Calculated properties

We ran r2SCAN+D4 on Bi2AlS2Cl5 (No. 2) and found that its volume per atom is 26.6 Å³/atom. We ran r2SCAN on OsZrH$_3$ (Cmcm) and found that its volume per atom is 9.0 Å³/atom. When SrSiF$_6$ (R-3m) is calculated with r2SCAN, the volume per atom is 11.6 Å³/atom. We ran HSEsol on PtPdS$_2$ (P4$_2$/m) and found that its volume per atom is 16.7 Å³/atom. When Al$_2$PtLiO$_4$ (P-3m1) is calculated with PBE, the volume per atom is 9.5 Å³/atom. We ran r2SCAN+rVV10 on OsTh$_2$I$_2$ (R-3m) and found that its volume per atom is 33.3 Å³/atom. When Na5Mn5P4N (P4/n) is calculated with r2SCAN, the volume per atom is 18.1 Å³/atom. We ran r2SCAN on Al$_5$Rb$_2$Fr$_2$F$_{19}$ (P4mm) and found that its volume per atom is 14.4 Å³/atom. We ran r2SCAN+U on HgMo2F6 (Fm-3m) and found that its volume per atom is 16.2 Å³/atom. We ran r2SCAN+U+rVV10 on RbVWBr6 (P3m1) and found that its volume per atom is 33.3 Å³/atom. We ran r2SCANh on Lu$_3$CsO$_5$ (Pnma) and found that its volume per atom is 16.8 Å³/atom. When TaSr$_3$As$_3$O (R3m) is calculated with PBE, the volume per atom is 26.2 Å³/atom. As measured, TaSr3As3O (Pnma) has a volume of 27.70 Å³/atom (293 K, diffraction). We ran r2SCAN on Be$_2$Co$_4$NbSc (P4/mmm) and found that its volume per atom is 11.8 Å³/atom. We ran r2SCAN on PdBeF$_6$ (P-1) and found that its volume per atom is 11.9 Å³/atom. When Ni$_5$Lu$_{13}$ (Immm) is calculated with r2SCAN, the volume per atom is 23.1 Å³/atom. When YOsSi (Pnma) is calculated with r2SCAN, the volume per atom is 17.9 Å³/atom. When SnCdK$_2$Te$_4$ (I-42m) is calculated with r2SCAN, the volume per atom is 35.2 Å³/atom. When NaHgSBr (Pmma) is calculated with PBE, the volume per atom is 28.7 Å³/atom. When MgRh2O6 (P42/mnm) is calculated with r2SCAN, the volume per atom is 10.4 Å³/atom. When KSi$_2$N$_3$ (Pbcn) is calculated with r2SCAN, the volume per atom is 11.2 Å³/atom. When PtLaGe (R32) is calculated with r2SCAN, the volume per atom is 22.4 Å³/atom. When CrBO$_3$ (Pnma) is calculated with PBE, the volume per atom is 9.1 Å³/atom. As measured, CrBO3 (R-3c) has a volume of 8.59 Å³/atom (diffraction). When CeZr2Si2H (P4/mmm) is calculated with PBE, the volume per atom is 18.1 Å³/atom. When Ga$_2$CuBiTe$_2$ (I-4m2) is calculated with HSE06, the volume per atom is 29.1 Å³/atom.